Compound; Space group; System; measured; Functional; Remark; Result
ScSe2; C2/m; temperature: 300; -; Boltzmann equation in r²SCAN; -; "Tr(κ_L)/3 (r2SCAN, T = 300 K) 4.8 W m⁻¹ K⁻¹; lowest directional κ_L at 300 K (r2SCAN, phonon BTE) 4.34 W m⁻¹ K⁻¹; r2SCAN Boltzmann-transport lattice thermal conductivity anisotropy (highest/lowest direction) at 300 K 1.24; mean relative phonon linewidth at 300 K (BTE, r2SCAN) 1.87 %; off-diagonal fraction κ_OD/κ_L at 300 K (BTE, r2SCAN) 2.87 %"
Li2NiSi2; I41/amd; temperature: 300; -; Boltzmann equation in r²SCAN; "without scattering by electrons; metallic, and in good metals electrons carry most of the heat; the lattice part leaves out scattering by electrons, so may be too high"; "Tr(κ_L)/3 (r2SCAN, T = 300 K) 4.3 W m⁻¹ K⁻¹; lowest directional κ_L at 300 K (r2SCAN, phonon BTE) 4.04 W m⁻¹ K⁻¹; r2SCAN Boltzmann-transport lattice thermal conductivity anisotropy (highest/lowest direction) at 300 K 1.19"
YB3O6; R3; temperature: 300; -; Boltzmann equation in r²SCAN; -; "Tr(κ_L)/3 (r2SCAN, T = 300 K) 8.3 W m⁻¹ K⁻¹; lowest directional κ_L at 300 K (r2SCAN, phonon BTE) 8.12 W m⁻¹ K⁻¹; r2SCAN Boltzmann-transport lattice thermal conductivity anisotropy (highest/lowest direction) at 300 K 1.07; mean relative phonon linewidth at 300 K (BTE, r2SCAN) 1.40 %; off-diagonal fraction κ_OD/κ_L at 300 K (BTE, r2SCAN) 3.00 %"
BiGaO3; R3c; temperature: 300; -; Boltzmann equation in r²SCAN; -; "Tr(κ_L)/3 (r2SCAN, T = 300 K) 4.23 W m⁻¹ K⁻¹; lowest directional κ_L at 300 K (r2SCAN, phonon BTE) 4.03 W m⁻¹ K⁻¹; r2SCAN Boltzmann-transport lattice thermal conductivity anisotropy (highest/lowest direction) at 300 K 1.15; mean relative phonon linewidth at 300 K (BTE, r2SCAN) 4.51 %; off-diagonal fraction κ_OD/κ_L at 300 K (BTE, r2SCAN) 13.54 %"
PbMgSi2O6; C2/c; temperature: 300; -; Boltzmann equation in r²SCAN; -; "Tr(κ_L)/3 (r2SCAN, T = 300 K) 4.54 W m⁻¹ K⁻¹; lowest directional κ_L at 300 K (r2SCAN, phonon BTE) 3.48 W m⁻¹ K⁻¹; r2SCAN Boltzmann-transport lattice thermal conductivity anisotropy (highest/lowest direction) at 300 K 1.68; mean relative phonon linewidth at 300 K (BTE, r2SCAN) 1.70 %; off-diagonal fraction κ_OD/κ_L at 300 K (BTE, r2SCAN) 10.00 %"
YNiSb; F-43m; temperature: 300; thermal conductivity = 2.3 W/(m K) (300 K, lattice part); Boltzmann equation in r²SCAN; -; "Tr(κ_L)/3 (r2SCAN, T = 300 K) 9.1 W m⁻¹ K⁻¹; lowest directional κ_L at 300 K (r2SCAN, phonon BTE) 9.09 W m⁻¹ K⁻¹; r2SCAN Boltzmann-transport lattice thermal conductivity anisotropy (highest/lowest direction) at 300 K 1.00; mean relative phonon linewidth at 300 K (BTE, r2SCAN) 0.79 %; off-diagonal fraction κ_OD/κ_L at 300 K (BTE, r2SCAN) 1.01 %"
Be2SiO4; I-42d; temperature: 300; -; Boltzmann equation in r²SCAN; -; "Tr(κ_L)/3 (r2SCAN, T = 300 K) 85.2 W m⁻¹ K⁻¹; lowest directional κ_L at 300 K (r2SCAN, phonon BTE) 84.29 W m⁻¹ K⁻¹; r2SCAN Boltzmann-transport lattice thermal conductivity anisotropy (highest/lowest direction) at 300 K 1.02; mean relative phonon linewidth at 300 K (BTE, r2SCAN) 0.31 %; off-diagonal fraction κ_OD/κ_L at 300 K (BTE, r2SCAN) 0.73 %"
Al2H3F3; R32; temperature: 300; -; Boltzmann equation in r²SCAN; -; "Tr(κ_L)/3 (r2SCAN, T = 300 K) 18.8 W m⁻¹ K⁻¹; lowest directional κ_L at 300 K (r2SCAN, phonon BTE) 16.32 W m⁻¹ K⁻¹; r2SCAN Boltzmann-transport lattice thermal conductivity anisotropy (highest/lowest direction) at 300 K 1.45; mean relative phonon linewidth at 300 K (BTE, r2SCAN) 0.97 %; off-diagonal fraction κ_OD/κ_L at 300 K (BTE, r2SCAN) 0.87 %"
Mg2SbN3; Imm2; temperature: 300; -; Boltzmann equation in r²SCAN; -; "Tr(κ_L)/3 (r2SCAN, T = 300 K) 55.5 W m⁻¹ K⁻¹; lowest directional κ_L at 300 K (r2SCAN, phonon BTE) 43.69 W m⁻¹ K⁻¹; r2SCAN Boltzmann-transport lattice thermal conductivity anisotropy (highest/lowest direction) at 300 K 1.75; mean relative phonon linewidth at 300 K (BTE, r2SCAN) 0.42 %; off-diagonal fraction κ_OD/κ_L at 300 K (BTE, r2SCAN) 0.26 %"
BaLa3LuSi3O13; P63; temperature: 300; -; Boltzmann equation in r²SCAN; -; "Tr(κ_L)/3 (r2SCAN, T = 300 K) 2.27 W m⁻¹ K⁻¹; lowest directional κ_L at 300 K (r2SCAN, phonon BTE) 2.19 W m⁻¹ K⁻¹; r2SCAN Boltzmann-transport lattice thermal conductivity anisotropy (highest/lowest direction) at 300 K 1.12; mode-averaged phonon linewidth normalized by frequency at 300 K with the r2SCAN meta-GGA 2.3 %; off-diagonal fraction κ_OD/κ_L at 300 K (BTE, r2SCAN) 19.42 %"
Be2PN3; Cmc21; temperature: 300; -; Boltzmann equation in r²SCAN; -; "Tr(κ_L)/3 (r2SCAN, T = 300 K) 115.0 W m⁻¹ K⁻¹; lowest directional κ_L at 300 K (r2SCAN, phonon BTE) 96.56 W m⁻¹ K⁻¹; r2SCAN Boltzmann-transport lattice thermal conductivity anisotropy (highest/lowest direction) at 300 K 1.42; mean relative phonon linewidth at 300 K (BTE, r2SCAN) 0.20 %; off-diagonal fraction κ_OD/κ_L at 300 K (BTE, r2SCAN) 0.17 %"
LaPaO4; R-3m; temperature: 300; -; Boltzmann equation in r²SCAN; -; "Tr(κ_L)/3 (r2SCAN, T = 300 K) 9.3 W m⁻¹ K⁻¹; lowest directional κ_L at 300 K (r2SCAN, phonon BTE) 9.17 W m⁻¹ K⁻¹; r2SCAN Boltzmann-transport lattice thermal conductivity anisotropy (highest/lowest direction) at 300 K 1.05; mean relative phonon linewidth at 300 K (BTE, r2SCAN) 1.94 %; off-diagonal fraction κ_OD/κ_L at 300 K (BTE, r2SCAN) 3.24 %"
6H-GaN; -; temperature: 300; GaN (hexagonal, P63mc): thermal conductivity = 210 W/(m K); Boltzmann equation in r²SCAN; -; "Tr(κ_L)/3 (r2SCAN, T = 300 K) 161.0 W m⁻¹ K⁻¹; lowest directional κ_L at 300 K (r2SCAN, phonon BTE) 128.84 W m⁻¹ K⁻¹; r2SCAN Boltzmann-transport lattice thermal conductivity anisotropy (highest/lowest direction) at 300 K 1.37; mean relative phonon linewidth at 300 K (BTE, r2SCAN) 0.20 %; off-diagonal fraction κ_OD/κ_L at 300 K (BTE, r2SCAN) 0.00 %"
K2Na2BeP2; C2/m; temperature: 300; -; Boltzmann equation in r²SCAN; -; "Tr(κ_L)/3 (r2SCAN, T = 300 K) 1.9 W m⁻¹ K⁻¹; lowest directional κ_L at 300 K (r2SCAN, phonon BTE) 1.58 W m⁻¹ K⁻¹; r2SCAN Boltzmann-transport lattice thermal conductivity anisotropy (highest/lowest direction) at 300 K 1.40; mean relative phonon linewidth at 300 K (BTE, r2SCAN) 3.80 %; off-diagonal fraction κ_OD/κ_L at 300 K (BTE, r2SCAN) 9.00 %"
NdYO2(O2); Cm; temperature: 300; -; Boltzmann equation in r²SCAN; -; "Tr(κ_L)/3 (r2SCAN, T = 300 K) 10.4 W m⁻¹ K⁻¹; lowest directional κ_L at 300 K (r2SCAN, phonon BTE) 8.63 W m⁻¹ K⁻¹; r2SCAN Boltzmann-transport lattice thermal conductivity anisotropy (highest/lowest direction) at 300 K 1.32; mean relative phonon linewidth at 300 K (BTE, r2SCAN) 1.66 %; off-diagonal fraction κ_OD/κ_L at 300 K (BTE, r2SCAN) 1.68 %"
Be4WO7; F-43m; temperature: 300; -; Boltzmann equation in r²SCAN; -; "Tr(κ_L)/3 (r2SCAN, T = 300 K) 43.21 W m⁻¹ K⁻¹; lowest directional κ_L at 300 K (r2SCAN, phonon BTE) 43.21 W m⁻¹ K⁻¹; r2SCAN Boltzmann-transport lattice thermal conductivity anisotropy (highest/lowest direction) at 300 K 1.00; mode-averaged phonon linewidth normalized by frequency at 300 K with the r2SCAN meta-GGA 0.6 %; off-diagonal fraction κ_OD/κ_L at 300 K (BTE, r2SCAN) 1.68 %"
BaLaCuTe3; Pnma; temperature: 300; -; Boltzmann equation in r²SCAN; -; "Tr(κ_L)/3 (r2SCAN, T = 300 K) 1.03 W m⁻¹ K⁻¹; lowest directional κ_L at 300 K (r2SCAN, phonon BTE) 0.85 W m⁻¹ K⁻¹; r2SCAN Boltzmann-transport lattice thermal conductivity anisotropy (highest/lowest direction) at 300 K 1.54; mean relative phonon linewidth at 300 K (BTE, r2SCAN) 3.05 %; off-diagonal fraction κ_OD/κ_L at 300 K (BTE, r2SCAN) 17.21 %"
CsHgSbTe3; Cc; temperature: 300; -; Boltzmann equation in r²SCAN; -; "Tr(κ_L)/3 (r2SCAN, T = 300 K) 0.35 W m⁻¹ K⁻¹; lowest directional κ_L at 300 K (r2SCAN, phonon BTE) 0.21 W m⁻¹ K⁻¹; r2SCAN Boltzmann-transport lattice thermal conductivity anisotropy (highest/lowest direction) at 300 K 2.02; mean relative phonon linewidth at 300 K (BTE, r2SCAN) 6.70 %; off-diagonal fraction κ_OD/κ_L at 300 K (BTE, r2SCAN) 28.00 %"
Ti2Ni2GeSi; P-4m2; temperature: 300; -; Boltzmann equation in r²SCAN; -; "Tr(κ_L)/3 (r2SCAN, T = 300 K) 25.0 W m⁻¹ K⁻¹; lowest directional κ_L at 300 K (r2SCAN, phonon BTE) 24.13 W m⁻¹ K⁻¹; r2SCAN Boltzmann-transport lattice thermal conductivity anisotropy (highest/lowest direction) at 300 K 1.05; mean relative phonon linewidth at 300 K (BTE, r2SCAN) 0.31 %; off-diagonal fraction κ_OD/κ_L at 300 K (BTE, r2SCAN) 0.37 %"
VF2; Pbca; temperature: 300; -; Boltzmann equation in r²SCAN; without scattering by spins; "Tr(κ_L)/3 (r2SCAN, T = 300 K) 8.87 W m⁻¹ K⁻¹; lowest directional κ_L at 300 K (r2SCAN, phonon BTE) 7.35 W m⁻¹ K⁻¹; r2SCAN Boltzmann-transport lattice thermal conductivity anisotropy (highest/lowest direction) at 300 K 1.37"
PbTeO3; P41; temperature: 300; -; Boltzmann equation in r²SCAN; -; "Tr(κ_L)/3 (r2SCAN, T = 300 K) 0.71 W m⁻¹ K⁻¹; lowest directional κ_L at 300 K (r2SCAN, phonon BTE) 0.69 W m⁻¹ K⁻¹; r2SCAN Boltzmann-transport lattice thermal conductivity anisotropy (highest/lowest direction) at 300 K 1.08; mean relative phonon linewidth at 300 K (BTE, r2SCAN) 6.75 %; off-diagonal fraction κ_OD/κ_L at 300 K (BTE, r2SCAN) 41.62 %"
Pd6ZrO8; Fm-3m; temperature: 300; -; Boltzmann equation in r²SCAN; -; "Tr(κ_L)/3 (r2SCAN, T = 300 K) 18.8 W m⁻¹ K⁻¹; lowest directional κ_L at 300 K (r2SCAN, phonon BTE) 18.83 W m⁻¹ K⁻¹; r2SCAN Boltzmann-transport lattice thermal conductivity anisotropy (highest/lowest direction) at 300 K 1.00; mean relative phonon linewidth at 300 K (BTE, r2SCAN) 0.67 %; off-diagonal fraction κ_OD/κ_L at 300 K (BTE, r2SCAN) 1.54 %"
CsAsO3; P-421c; temperature: 300; -; Boltzmann equation in r²SCAN; -; "Tr(κ_L)/3 (r2SCAN, T = 300 K) 0.48 W m⁻¹ K⁻¹; lowest directional κ_L at 300 K (r2SCAN, phonon BTE) 0.42 W m⁻¹ K⁻¹; r2SCAN Boltzmann-transport lattice thermal conductivity anisotropy (highest/lowest direction) at 300 K 1.21; mean relative phonon linewidth at 300 K (BTE, r2SCAN) 7.40 %; off-diagonal fraction κ_OD/κ_L at 300 K (BTE, r2SCAN) 47.00 %"
LiZnInP2; P-4m2; temperature: 300; -; Boltzmann equation in r²SCAN; -; "Tr(κ_L)/3 (r2SCAN, T = 300 K) 15.3 W m⁻¹ K⁻¹; lowest directional κ_L at 300 K (r2SCAN, phonon BTE) 14.12 W m⁻¹ K⁻¹; r2SCAN Boltzmann-transport lattice thermal conductivity anisotropy (highest/lowest direction) at 300 K 1.13; mean relative phonon linewidth at 300 K (BTE, r2SCAN) 1.75 %; off-diagonal fraction κ_OD/κ_L at 300 K (BTE, r2SCAN) 0.59 %"
TiPdPb; Fmm2; temperature: 300; -; Boltzmann equation in r²SCAN; -; "Tr(κ_L)/3 (r2SCAN, T = 300 K) 1.65 W m⁻¹ K⁻¹; lowest directional κ_L at 300 K (r2SCAN, phonon BTE) 1.56 W m⁻¹ K⁻¹; r2SCAN Boltzmann-transport lattice thermal conductivity anisotropy (highest/lowest direction) at 300 K 1.13; mean relative phonon linewidth at 300 K (BTE, r2SCAN) 1.60 %"
orthorhombic ZnSnN2; Pna21; temperature: 300; -; Boltzmann equation in r²SCAN; -; "Tr(κ_L)/3 (r2SCAN, T = 300 K) 44.3 W m⁻¹ K⁻¹; lowest directional κ_L at 300 K (r2SCAN, phonon BTE) 43.53 W m⁻¹ K⁻¹; r2SCAN Boltzmann-transport lattice thermal conductivity anisotropy (highest/lowest direction) at 300 K 1.05; mean relative phonon linewidth at 300 K (BTE, r2SCAN) 0.41 %; off-diagonal fraction κ_OD/κ_L at 300 K (BTE, r2SCAN) 0.48 %"
Be2GeS4; I-42m; temperature: 300; -; Boltzmann equation in r²SCAN; -; "Tr(κ_L)/3 (r2SCAN, T = 300 K) 24.7 W m⁻¹ K⁻¹; lowest directional κ_L at 300 K (r2SCAN, phonon BTE) 21.73 W m⁻¹ K⁻¹; r2SCAN Boltzmann-transport lattice thermal conductivity anisotropy (highest/lowest direction) at 300 K 1.42; mean relative phonon linewidth at 300 K (BTE, r2SCAN) 0.62 %; off-diagonal fraction κ_OD/κ_L at 300 K (BTE, r2SCAN) 0.36 %"
wurtzite BeTe; P63mc; temperature: 300; -; Boltzmann equation in r²SCAN; -; "Tr(κ_L)/3 (r2SCAN, T = 300 K) 60.2 W m⁻¹ K⁻¹; lowest directional κ_L at 300 K (r2SCAN, phonon BTE) 58.06 W m⁻¹ K⁻¹; r2SCAN Boltzmann-transport lattice thermal conductivity anisotropy (highest/lowest direction) at 300 K 1.06; mean relative phonon linewidth at 300 K (BTE, r2SCAN) 0.25 %; off-diagonal fraction κ_OD/κ_L at 300 K (BTE, r2SCAN) 0.05 %"
half-Heusler HfIrSb; F-43m; temperature: 300; -; Boltzmann equation in r²SCAN; -; "Tr(κ_L)/3 (r2SCAN, T = 300 K) 22.3 W m⁻¹ K⁻¹; lowest directional κ_L at 300 K (r2SCAN, phonon BTE) 22.33 W m⁻¹ K⁻¹; r2SCAN Boltzmann-transport lattice thermal conductivity anisotropy (highest/lowest direction) at 300 K 1.00; mean relative phonon linewidth at 300 K (BTE, r2SCAN) 0.27 %; off-diagonal fraction κ_OD/κ_L at 300 K (BTE, r2SCAN) 0.31 %"
antifluorite Li2O; -; temperature: 300; -; Boltzmann equation in r²SCAN; -; "Tr(κ_L)/3 (r2SCAN, T = 300 K) 22.4 W m⁻¹ K⁻¹; lowest directional κ_L at 300 K (r2SCAN, phonon BTE) 22.39 W m⁻¹ K⁻¹; r2SCAN Boltzmann-transport lattice thermal conductivity anisotropy (highest/lowest direction) at 300 K 1.00; mean relative phonon linewidth at 300 K (BTE, r2SCAN) 2.00 %; off-diagonal fraction κ_OD/κ_L at 300 K (BTE, r2SCAN) 3.00 %"
CoSc6AlO12; R-3; temperature: 300; -; Boltzmann equation in r²SCAN; -; "Tr(κ_L)/3 (r2SCAN, T = 300 K) 18.3 W m⁻¹ K⁻¹; lowest directional κ_L at 300 K (r2SCAN, phonon BTE) 16.40 W m⁻¹ K⁻¹; r2SCAN Boltzmann-transport lattice thermal conductivity anisotropy (highest/lowest direction) at 300 K 1.17; mean relative phonon linewidth at 300 K (BTE, r2SCAN) 0.96 %; off-diagonal fraction κ_OD/κ_L at 300 K (BTE, r2SCAN) 3.82 %"
GaAl3As4; I-42m; temperature: 300; -; Boltzmann equation in r²SCAN; -; "Tr(κ_L)/3 (r2SCAN, T = 300 K) 47.1 W m⁻¹ K⁻¹; lowest directional κ_L at 300 K (r2SCAN, phonon BTE) 46.05 W m⁻¹ K⁻¹; r2SCAN Boltzmann-transport lattice thermal conductivity anisotropy (highest/lowest direction) at 300 K 1.04; mean relative phonon linewidth at 300 K (BTE, r2SCAN) 0.31 %; off-diagonal fraction κ_OD/κ_L at 300 K (BTE, r2SCAN) 0.22 %"